First-principles data

Cs2UO2Br4 in C2/m / DFT-r2SCAN / mean atomic volume 34 Å³ per atom; vs experimental value: Cs2UO2Br4 (P21/c): volume = 33.03 Å³/atom (100 K, diffraction)
β-AgGaO₂, +1% biaxial strain in the (100) plane / DFT (LDA) / calculated band gap 0.2 eV; vs experimental value: unstrained AgGaO2 (Pna21): band gap = 2.2 eV (powder)